First-principles data

orthorhombic lanthanum fluoride selenide (LaSeF) (Cmcm) by r2SCAN → maximum phonon frequency at Γ (simulation cell) 381.0 cm-1
rhombohedral Pb3Zn2Te5 (R3m) by optB88-vdW → hole conductivity effective mass (directional harmonic mean) 0.504 m_e
L12 Ni3Fe, (001)-plane biaxial strain: +2.4%, cell clamped out of plane by r2SCAN (remark: without LO-TO splitting) → highest optical phonon frequency at Γ 267 cm-1
cubic MgZr3C (Pm-3m) by LDA → lowest optical phonon frequency at Γ (imaginary shown as negative) 173.9 cm-1
B19 MoIr (Pmma), under biaxial strain of +2% in the (001) plane by MACE-MPA-0 (machine-learned potential) → volume per atom 15.3 Å3/atom; vs measured: unstrained MoIr (Pmma): volume = 14.64 Å³/atom (diffraction)
ScAgO2 (P63/mmc), -1% biaxial strain in the (0001) plane by vdW-DF-cx → volume per atom 13.5 Å3/atom
monoclinic NbW2CN2 (Cm) by HSE06 → density of states within about 0.2 eV of the Fermi energy 0.262 states/eV per atom
orthorhombic SrGeSn2O6 (Imm2) by PBEsol → ν (Hill average) 0.283, longitudinal acoustic velocity (polycrystalline average) 5.827 km/s, polycrystalline transverse sound velocity 3.206 km/s, θ_D^el 451.9 K